Simulation summary

Q: What does GGA-PBEsol give for ZnTe (space group P6422) (+4.5% shear strain between [0001] and [1-100]) (remark: without LO-TO splitting)?
A: The highest zone-center phonon is 205 cm-1.
Experimentally, unstrained ZnTe (zinc blende, F-43m) has a highest zone-centre phonon of 177 cm⁻¹ (single crystal, 300 K, off-resonance Raman).

Q: What does SevenNet-l3i5 (machine-learned potential) give for tetragonal K$_{2}$GeF$_{2}$Cl$_{4}$ (space group I4/mmm) (remark: without LO-TO splitting)?
A: The highest zone-center phonon is 542 cm-1.

Q: What does LDA give for monoclinic SnGeSeTe (space group P2$_{1}$/m) (uniaxial strain ε = +2% along [010]) (remark: without LO-TO splitting)?
A: The highest zone-center phonon is 198 cm-1.

Task: estimate the r²SCAN result for tetragonal TaVCu$_{6}$Zn$_{4}$ (space group I4/mmm) (10 GPa) (remark: without LO-TO splitting).
Answer: highest zone-center phonon 307 cm-1

Q: What does r²SCAN give for orthorhombic CaLaNiCu (space group Amm2) (uniaxial strain ε = -3% along [001]) (remark: without LO-TO splitting)?
A: The highest zone-center phonon is 180 cm-1.

Task: estimate the r²SCAN result for tetragonal YZr$_{2}$N$_{3}$ (space group I4/mmm) (remark: without LO-TO splitting).
Answer: highest zone-center phonon 499 cm-1

Task: estimate the GGA-PBEsol result for Ca6AgAuGa4 (space group I4/mmm) (remark: without LO-TO splitting).
Answer: highest zone-center phonon 212 cm-1

Q: What does rVV10 give for trigonal Ge$_{2}$In$_{2}$STe$_{4}$ (space group P-3m1) (in the Sn$_{2}$In$_{2}$STe$_{4}$ lattice) (remark: without LO-TO splitting)?
A: The highest zone-center phonon is 165 cm-1.

Task: estimate the r²SCAN result for Ta2VCrCo2 (space group C2/m) (remark: without LO-TO splitting).
Answer: highest zone-center phonon 344 cm-1

Q: What does r²SCAN give for triclinic CaZrPbO$_{5}$ (space group P-1) (remark: without LO-TO splitting)?
A: The highest zone-center phonon is 704 cm-1.

Task: estimate the HSE06 result for SrAu2ZnSn (space group I-4m2) (remark: without LO-TO splitting).
Answer: highest zone-center phonon 152 cm-1

Q: What does PET-OMat-S (machine-learned potential) give for orthorhombic Ca$_{4}$NSbTe (space group Cmcm) (remark: without LO-TO splitting)?
A: The highest zone-center phonon is 438 cm-1.